- o-terbium manganite: rev-vdW-DF2 (remark: without LO-TO splitting) highest Γ-point phonon frequency 626 1/cm [measured: highest zone-centre phonon 612.2 cm⁻¹ (powder, polarized micro-Raman at room temperature)]
- alpha-lithium iridate: PBE (remark: without LO-TO splitting) highest Γ-point phonon frequency 651 1/cm [measured: highest zone-centre phonon 640 cm⁻¹ (powder, micro-Raman)]
- strontium iron arsenide [I4/mmm]: revPBE+D3 (remark: without LO-TO splitting) highest Γ-point phonon frequency 303 1/cm [measured: highest zone-centre phonon 264 cm⁻¹ (tetragonal ThCr2Si2 type, 300 K, polarized Raman scattering)]
- 9R-BaRuO3 [R-3m]: HSEsol (remark: without LO-TO splitting) highest Γ-point phonon frequency 731 1/cm [measured: highest zone-centre phonon 625 cm⁻¹ (9-layer polytype, single crystal, 300 K, Raman scattering)]
- alpha-molybdic oxide [Pnma]: rev-vdW-DF2 (remark: without LO-TO splitting) highest Γ-point phonon frequency 1017 1/cm [measured: highest zone-centre phonon 996 cm⁻¹ (298 K, b_u Mo-O stretch, infrared)]
- ZrSnS3 [Pnma]: r2SCAN+D3 (remark: without LO-TO splitting) highest Γ-point phonon frequency 338 1/cm [measured: highest zone-centre phonon 331.5 cm⁻¹ (single crystal, 5 K, Raman)]
- orthorhombic potassium tetrathioantimonate: r2SCANh (remark: without LO-TO splitting) highest Γ-point phonon frequency 386 1/cm [measured: highest zone-centre phonon 390 cm⁻¹ (powder, Raman)]
- rock-salt ytterbium(II) sulfide: vdW-DF3-opt2 (remark: without LO-TO splitting) highest Γ-point phonon frequency 233 1/cm [measured: zone-centre TO phonon 203 cm⁻¹ (77 K, IR)]
- 1T-zirconium(IV) selenide [P3̄m1]: PBE (remark: without LO-TO splitting) highest Γ-point phonon frequency 241 1/cm
- zinc-blende BP [F-43m]: r2SCAN, harmonic (remark: without LO-TO splitting) highest Γ-point phonon frequency 818 1/cm [measured: highest zone-centre phonon 794 cm⁻¹ (zinc blende, 300 K, Raman scattering)]
- vacancy-ordered double perovskite cesium hexaiodostannate(IV): r2SCAN0 (remark: without LO-TO splitting) highest Γ-point phonon frequency 167 1/cm
- spinel tricobalt tetraoxide: revPBE (remark: without LO-TO splitting) highest Γ-point phonon frequency 608 1/cm [measured: highest zone-centre phonon 691 cm⁻¹ (spinel, 312 K, A1g, Raman-active modes only)]
- rock-salt rubidium fluoride [Fm3̄m]: HSE06 (remark: without LO-TO splitting) highest Γ-point phonon frequency 140 1/cm [measured: highest zone-centre phonon 156 cm⁻¹ (far-infrared reflection)]
- rubidium iron molybdate [P3̄m1]: r2SCAN+D4 (remark: without LO-TO splitting) highest Γ-point phonon frequency 978 1/cm
- rock-salt lead(II) telluride [Fm3̄m]: OFR2 (remark: without LO-TO splitting) highest Γ-point phonon frequency 39 1/cm [measured: highest zone-centre phonon 31.7 cm⁻¹ (a transverse optical mode, at 300 K)]
- CsCl-type thallous bromide [Pm3̄m]: BLYP (remark: negative for an imaginary frequency, so the structure is unstable in this method; without LO-TO splitting) highest Γ-point phonon frequency -27 1/cm [measured: zone-centre TO phonon 43 cm⁻¹ (infrared reflectivity oscillator fit)]
- delafossite copper(I) gallium oxide [R3̄m]: r2SCANh (remark: without LO-TO splitting) highest Γ-point phonon frequency 740 1/cm [measured: highest zone-centre phonon 729 cm⁻¹ (rhombohedral delafossite, Raman spectroscopy)]
- tenorite (copper(II) oxide): rVV10 (remark: without LO-TO splitting) highest Γ-point phonon frequency 518 1/cm [measured: highest zone-centre phonon 625 cm⁻¹ (monoclinic (tenorite), powder, 300 K, Raman spectroscopy)]
- cadmium(II) chloride [R3̄m]: r2SCAN-L (remark: without LO-TO splitting) highest Γ-point phonon frequency 220 1/cm
- lithium trivanadate [P2₁/m]: HSE06 (remark: without LO-TO splitting) highest Γ-point phonon frequency 1115 1/cm
- CuAs2O4 [P42/mbc]: r2SCAN+U (remark: without LO-TO splitting) highest Γ-point phonon frequency 798 1/cm [measured: highest zone-centre phonon 810 cm⁻¹ (micro-Raman)]
- Ti2InC [P63/mmc]: vdW-DF-cx (remark: without LO-TO splitting) highest Γ-point phonon frequency 646 1/cm
- table salt: MS2 (remark: without LO-TO splitting) highest Γ-point phonon frequency 165 1/cm [measured: NaCl (Fm-3m): highest zone-centre phonon 164 cm⁻¹ (film, far-infrared transmission)]
- AgAuTe4 [P2/c]: SCAN (remark: without LO-TO splitting) highest Γ-point phonon frequency 176 1/cm [measured: highest zone-centre phonon 158 cm⁻¹ (300 K, polarized Raman)]